Simulation summary

| crystal | space group | case | method | calculated E_g [eV] | measured |
|---|---|---|---|---|---|
| strontium zincate | Pnma, #62 | under 12 GPa pressure | LDA | 2.24 | SrZnO2 (Pnma): band gap = 3.95 eV (nanostructure, optical absorption edge) |
| NbWMo | P3m1 | - | r²SCAN+SOC | 0.00 | - |